Computed values

WPd3 in I4/mmm, Li substituting for Pd (site 2 of 2), 16.7% Li by rMS-RPBEl -> density of electronic states g(E) within roughly 0.4 eV on either side of the Fermi level 0.714 states/eV per atom
Y3NiIn2Ga3 in P31m, Zn substituting for Ga, 1 in 9 by GGA-PBEsol -> density of electronic states g(E) within roughly 0.4 eV on either side of the Fermi level 0.398 states/eV per atom
Si₄C₃Sn in R3m, neutral missing silicon atom (next to 4 C), calculated in a cell of 32 atoms by MVS -> density of electronic states g(E) within roughly 0.4 eV on either side of the Fermi level 0.193 states/eV per atom
Ba2Ga3Al4Si in P-4m2 by GGA-PBEsol (remark: doubtful) -> density of electronic states g(E) within roughly 0.4 eV on either side of the Fermi level 0.241 states/eV per atom
Co₅Ni₂Ge₄ in P3m1, cobalt-site platinum (next to 7 Co, 6 Ge and 1 Ni), 1 out of 15 by optPBE-vdW -> density of electronic states g(E) within roughly 0.4 eV on either side of the Fermi level 0.870 states/eV per atom, spin polarization near the Fermi level -29.38 %, maximum local spin moment 1.341 μB
Sc6RuBi2 in P-62m by r²SCAN+SOC -> density of electronic states g(E) within roughly 0.4 eV on either side of the Fermi level 0.930 states/eV per atom
Hf₃Nb₃TiC₇ in Cm, neutral missing carbon atom (site 5 of 7), calculated in a cell of 42 atoms by HSE06 -> density of electronic states g(E) within roughly 0.4 eV on either side of the Fermi level 0.210 states/eV per atom
InAlAs₂ in Amm2, indium-site tin (8-fold site), 1 out of 12 by r²SCAN+SOC -> density of electronic states g(E) within roughly 0.4 eV on either side of the Fermi level 0.313 states/eV per atom
Rh₆CoNiAl₈ in I4/mmm by LDA (VWN) -> density of electronic states g(E) within roughly 0.4 eV on either side of the Fermi level 0.382 states/eV per atom
cubic perovskite SrFeO3 in Pm-3m by AM05 -> density of electronic states g(E) within roughly 0.4 eV on either side of the Fermi level 0.250 states/eV per atom, spin polarization near the Fermi level -33.74 %, maximum local spin moment 2.775 μB; vs experimental value: ordered moment = 2.96 μB (cubic perovskite, single crystal, for Fe, 2 K, single-crystal neutron diffraction)
famatinite (Cu₃SbS₄), antimony-site silver, 1 out of 4 by LDA -> density of electronic states g(E) within roughly 0.4 eV on either side of the Fermi level 0.420 states/eV per atom
CrS₂ in Pa3̄, sulfur-site chlorine, doped with 12.5% chlorine by vdW-DF2 -> density of electronic states g(E) within roughly 0.4 eV on either side of the Fermi level 0.308 states/eV per atom, spin polarization near the Fermi level 33.56 %, total spin magnetic moment of the cell 9.083 μB, maximum local spin moment 2.624 μB
Y5ScCu4 in P4/mmm, neutral Cu vacancy (site 1 of 2), 40-atom cell by GGA-PBEsol -> density of electronic states g(E) within roughly 0.4 eV on either side of the Fermi level 1.010 states/eV per atom
Ti3SnC in C2/m, V substituting for Ti (site 2 of 2), 1 in 18 by r²SCAN -> density of electronic states g(E) within roughly 0.4 eV on either side of the Fermi level 0.883 states/eV per atom
InBi in F-43m by LAK -> density of electronic states g(E) within roughly 0.4 eV on either side of the Fermi level 0.080 states/eV per atom
TaPt₃Se₈ in P3̄m1, neutral missing platinum atom (site 1 of 2), calculated in a cell of 36 atoms by r²SCAN+rVV10 -> density of electronic states g(E) within roughly 0.4 eV on either side of the Fermi level 0.424 states/eV per atom
HfZr3Sb2P2 in P3m1, Se substituting for P (next to 3 Hf and 3 Zr), 1 in 8 by TM -> density of electronic states g(E) within roughly 0.4 eV on either side of the Fermi level 0.272 states/eV per atom
Sn3Ge7Si2 in P3m1, neutral Ge-on-Sn antisite (next to 1 Si and 3 Sn), 36-atom cell by SCAN+rVV10 (remark: doubtful) -> density of electronic states g(E) within roughly 0.4 eV on either side of the Fermi level 0.128 states/eV per atom
LaPt₅Sb in P1̄, neutral missing platinum atom (11-fold site), calculated in a cell of 42 atoms by r²SCAN -> density of electronic states g(E) within roughly 0.4 eV on either side of the Fermi level 0.500 states/eV per atom
La₄YSe₅ in I4/mmm, selenium-site tellurium (next to 6 La), 1 out of 25 by GGA-PBEsol -> density of electronic states g(E) within roughly 0.4 eV on either side of the Fermi level 0.579 states/eV per atom
HfTi₄N₄ in I4/m by r²SCAN+SOC -> density of electronic states g(E) within roughly 0.4 eV on either side of the Fermi level 0.449 states/eV per atom
Nb₂AuC in R3̄m, gold-site copper, 1 out of 7 by LDA -> density of electronic states g(E) within roughly 0.4 eV on either side of the Fermi level 0.523 states/eV per atom
InSn in P-6m2 by HSE06 (remark: doubtful) -> density of electronic states g(E) within roughly 0.4 eV on either side of the Fermi level 0.441 states/eV per atom
Mn₃Fe₃Ni in R3m by HSE06 -> density of electronic states g(E) within roughly 0.4 eV on either side of the Fermi level 0.486 states/eV per atom, spin polarization near the Fermi level -55.24 %, maximum local spin moment 3.809 μB